DFT results

## Cu2SnSe2S [Cc]
r2SCAN results
cell volume per atom: 22 Å^3/atom

## Tc2FeSi [Pmn21]
r2SCAN results
cell volume per atom: 13 Å^3/atom

## VTiN2(110) [P4/mmm, No. 123]
the study of adsorption in HSE06 (starting from r2SCAN's structures) results
DFT-HSE06 adsorption energy of atomic hydrogen: 0.42 eV
ΔE_ads(OH) at the HSE06 level: -0.585 eV
HSE06 adsorption energy difference E_ads(H) − E_ads(OH): 1.00 eV

## glaserite-type Rb1.5Na0.5RuO4
r2SCANh results
theoretical minimum direct energy gap: 2.33 eV
density: 4.04 g/cm^3
E_compound − E_competing phases: 1 meV per atom

## Mo3In17AsO36 [P1, No. 1]
HSE06 results
theoretical electronic band gap E_g with SOC included: 2.40 eV
density: 6.84 g/cm^3
E_compound − E_competing phases: 46 meV per atom

## TaInSr2O6 [P21/c, No. 14]
r2SCAN (on a learned potential's structures, which DFT didn't relax again where its forces were small, with any size correction from that potential's own relaxations) results
remark: here with no correction for the supercell's size
oxygen vacancy migration energy for three-dimensional diffusion: 0.98 eV

## Nb3As [P42/n, No. 86]
r2SCAN+rVV10 results
cell volume per atom: 17 Å^3/atom
lab value: volume 17.22 Å³/atom (diffraction)

## Sn2Ti6N(21-30) [P-3m1, No. 164]
r2SCAN results
specific surface energy: 1.8 J m-2